DFT results

According to PBEsol, IrCoAl2 (No. 123) has a net magnetic moment of 0.05 μB/atom.

According to PBEsol, WCrRu2N4 (No. 156) (remark: not the ground state) has a net magnetic moment of 0.22 μB/atom.

At the r²SCAN level, Mn2SSe (P4mm) shows a net magnetic moment of 0.00 μB/atom.

According to PBE+U, CsVMo2O8 (No. 164) (at 2 gigapascals) has a net magnetic moment of 0.17 μB/atom.

At the PBEsol level, FeCo2 (No. 187) (+2.4% biaxial strain parallel to (0001)) (remark: doubtful) shows a net magnetic moment of 1.79 μB/atom.

According to LDA, ScCrGa2 (P4/mmm) (remark: not the ground state) has a net magnetic moment of 0.61 μB/atom.

At the PBEsol+SOC level, Ni2AgAl (No. 225) (fixed Ni2GaAl cell) shows a net magnetic moment of 0.00 μB/atom.

According to PBEsol, Fe2OSe (No. 166) (remark: not the ground state) has a net magnetic moment of 1.55 μB/atom.

According to rev-vdW-DF2, PtReSe4 (P3m1) (at 0.5 GPa) has a net magnetic moment of 0.15 μB/atom.

According to r2SCAN+rVV10, Bi2FeAlO6 (No. 25) (+1% biaxial strain parallel to (001)) (remark: not the ground state) has a net magnetic moment of 0.50 μB/atom.

At the PBEsol level, gamma′-Fe4N (No. 221) (remark: doubtful) shows a net magnetic moment of 1.83 μB/atom. Experimentally, it has a saturation moment per atom of 1.8 μB.

According to RPBE, La2Mn2N3Cl3 (No. 187) (fixed In2Mn2N3Cl3 cell) has a net magnetic moment of 0.69 μB/atom.

According to PBEsol, polar corundum GaFeO3 (remark: not the ground state) has a net magnetic moment of 0.99 μB/atom. Experiment gives GaFeO3 (orthorhombic Pc2_1n, Pna21) a saturation moment per atom of 0.09 μB (ceramic, 5 K, vibrating sample magnetometry).

At the TPSS level, Ba2TiRuO6 (P4/mmm) (-1.5% biaxial strain in the (001) plane, other dimensions held) (remark: doubtful) shows a net magnetic moment of 0.10 μB/atom.

According to LDA, MnFeAlAs (P21) (-1% uniaxial strain along [100]) has a net magnetic moment of 0.71 μB/atom.

At the r²SCAN level, L12 Ni3Fe (Pm-3m) (on the lattice of Ni3Al) shows a net magnetic moment of 1.32 μB/atom. When unstrained Ni3Fe (Pm-3m) is measured, the saturation moment per atom is 1.183 μB (magnetic induction).

According to WC, WFe (No. 65) ((001)-plane biaxial strain: -3.6%, cell clamped out of plane) has a net magnetic moment of 0.00 μB/atom.

According to HSEsol, LiNiP2O7 (C2) (+1.6% biaxial strain in the (100) plane, other dimensions held) has a net magnetic moment of 0.09 μB/atom.

According to PBE, MnGa2S4 (No. 82) (magnetic moments reversed on every other (101) plane) has a net magnetic moment of 0.00 μB/atom.

At the LDA level, NiPS3 (No. 12) (+0.75% biaxial strain parallel to (001)) shows a net magnetic moment of 0.00 μB/atom.

According to PBE, CaCoO2 (P4/mmm) (-1% uniaxial strain along [100]) has a net magnetic moment of 0.47 μB/atom.

At the revPBE level, MnRh (Pm-3m) shows a net magnetic moment of 2.05 μB/atom.

According to WC, Ni (Fm-3m) has a net magnetic moment of 0.64 μB/atom. In experiments on Ni (Fm-3m), the saturation moment per atom is 0.6 μB (fcc).

According to PBEsol, MoFeCuMg (No. 99) (fixed MoFeCuIn cell) has a net magnetic moment of 0.44 μB/atom.

According to PBE, MoMn3O8 (P2/m) (+2% biaxial strain in the (001) plane, other dimensions held) has a net magnetic moment of 0.29 μB/atom.

At the PBEsol level, CoRh (No. 11) (fixed CoFe cell) shows a net magnetic moment of 0.81 μB/atom.

At the LDA level, Mg3V2As3 (No. 155) shows a net magnetic moment of 0.54 μB/atom.

At the r²SCAN level, 1T-MnTe2 shows a net magnetic moment of 1.04 μB/atom.

At the PBE level, Co2PtPd (No. 47) shows a net magnetic moment of 1.13 μB/atom.

At the PBE level, CrFePt2 (No. 47) shows a net magnetic moment of 0.00 μB/atom.

At the LDA level, CrBr2 (P-1) (+1% biaxial strain in the (001) plane) shows a net magnetic moment of 0.00 μB/atom.

According to WC, MnTe (P63/mmc) (+2% biaxial strain in the (0001) plane, other dimensions held) has a net magnetic moment of 0.00 μB/atom.